DFT results

magnesium niobate in C2/m, #12 / r2SCAN / theoretical minimum direct energy gap: 4.407 eV [observed: MgNb2O6 (Pbcn): optical gap = 4.2 eV (single crystal, 15 K, optical absorption edge)]
Rb2Cs2ThO4 in C2/m / r2SCAN / cell volume per atom: 25 Å³ per atom
Mo₆NbHf in P4/mmm, #123 / SCAN / density of states N(E) averaged over approximately E_F ± 0.2 eV: 0.579 states/eV per atom
Al₆WNbHf₄ in C2/m, #12 / HISS / density of states N(E) averaged over approximately E_F ± 0.4 eV: 0.433 states/eV per atom
InNiSb in F-43m / r2SCAN / a: 6.218 angstrom / ρ: 8.157 g/cm³ / nearest-neighbor distance averaged over all atoms: 2.693 angstrom / avg. distance from Sb to its 4 NNs: 2.693 angstrom
BiCdRbI₆ in P312, #149, 4.5 GPa / HSE06 / cell volume per atom: 38 Å³ per atom
4Hb-tantalum(IV) sulfide / optB88-vdW / cell volume per atom: 19 Å³ per atom [observed: TaS2 (Fmm2): volume = 35.06 Å³/atom (diffraction)]
HfPbK₂Te₄ in P2/m, #10 / r2SCAN / cell volume per atom: 35 Å³ per atom
BaCu2Al in R-3m / r2SCAN / bulk resistivity at room temperature: 17 μΩ·cm
BiSnO₂Br in I4mm, #107 / r2SCAN+rVV10 / theoretical energy band gap: 1.7 eV
AlGa₂InO₆ in P1, #1 / PBE0 / theoretical energy band gap: 4.9 eV
Ca₄SOF₄ in C2/m, #12 / r2SCAN+D3(BJ)-ATM / theoretical minimum direct energy gap: 4.746 eV
Bi₂CaBaO₄I₂ in Amm2, #38 / HSEsol / theoretical minimum direct energy gap: 4.086 eV
NbZr2CN2 in I4mm / r2SCAN+SOC / density of states N(E) averaged over approximately E_F ± 0.2 eV: 0.311 states/eV per atom
MgZrAuZn in F-43m / PBEsol / density of states N(E) averaged over approximately E_F ± 0.2 eV: 0.414 states/eV per atom / ⟨v_F⟩: 5.624 10⁵ m/s
Ta₂Sr₄O₉ in P6₃/m, #176 / HSE06 (remark: without LO-TO splitting) / highest-frequency Γ mode without LO–TO splitting: 824 1/cm